Simulation summary

According to r2SCAN+D4, IrSbTe (#198) has a volume per atom of 22.1 Å3/atom.
At the r2SCAN+rVV10 level, LiNiN (#187) shows a volume per atom of 12.4 Å3/atom.
According to r²SCAN, RaPt (P63/mmc) has a volume per atom of 32.5 Å3/atom.
Measurements on Rb3YF6 (I4/mmm) find a volume of 20.16 Å³/atom (diffraction). At the r²SCAN level, Rb3YF6 (P21/c) shows a volume per atom of 20.8 Å3/atom.